DFT results

monoclinic S5Se3W4 (Cm), Cm atomic arrangement with 25% mixed pairs by GFN1-xTB (tight binding) -> computed bandgap energy 1.55 eV
tetragonal BiNa2SbSc (P4/nmm) by r2SCAN meta-GGA (remark: doubtful: it includes the strain energy of another functional's geometry) -> enthalpy of formation -0.23 eV atom⁻¹
orthorhombic BaO6SrZr2 (Cmcm), (001)-plane biaxial strain: -1.6% by r2SCAN meta-GGA -> V/N 14.1 Å^3/atom
rhombohedral As2Au4Ba (R-3m) by MACE-MPA-0 (machine-learned potential) -> polycrystalline shear modulus in the Voigt-Reuss-Hill approximation 9.78 GPa, E_VRH 27.65 GPa, elastic constant C11 80.15 GPa, elastic constant C12 57.65 GPa, elastic constant C13 33.59 GPa, elastic constant C33 78.72 GPa
WMoS4 (P-6m2), at 1 GPa by DFT-LDA -> computed minimum direct band gap 1.636 eV [experiment: WMoS4 (alloy, P63/mmc) at ambient pressure: smallest direct gap = 1.92 eV (80 K, reflectance)]
rhombohedral C2ScTi (R-3m), uniaxial strain ε = -1% along [0001] by SevenNet-l3i5 (machine-learned potential) -> elastic strain energy 1.184 meV per atom, uniaxial normal stress (compression negative) -3.325 GPa
orthorhombic Co5W (Pmmm) by MACE-MPA-0 (machine-learned potential) -> V/N 11.6 Å^3/atom
monoclinic C2Ge3Si4Sn (Cm) by WC -> density of electronic states g(E) within roughly 0.2 eV on either side of the Fermi level 0.117 states/eV per atom